DFT results

compound & symmetry & case & theory & result & experiment \\
\hline
NaMnVF$_{6}$ & P$\bar{3}$1c & - & DFT-PBE & ΔH$_{f}$ -2.65 eV/atom & - \\
Fe$_{5}$Co$_{8}$Ga$_{3}$ & Pm$\bar{3}$m & - & DFT-r2SCAN & net spin moment 1.56 μB/atom & - \\
Heusler Co$_{2}$TiAl & Fm$\bar{3}$m & - & PBEsol+DMFT at 600 K with a fixed double counting & proportion of states on the magnetic ions at the poorer edge of the DMFT band gap, defined as 0 if the gap is absent or set by a broad band 0.0 % & - \\
vanadium(V) oxide & Cm & treated as non-magnetic & DFT-r2SCAN & cell volume per atom 14.2 Å³ per atom & V2O5 (Pmmn): volume 12.80 Å³/atom (292 K, diffraction) \\